Simulation summary

We ran PBEsol+D3 on cubic CsCdBr$_3$ and found that its volume is 31.9 Å³ per atom. In experiments on it, the volume is 30.28 Å³/atom (diffraction).
We ran TPSS on Nb2Re (space group Fmmm) and found that its density of states within about 0.4 eV of the Fermi level is 0.628 states/eV per atom.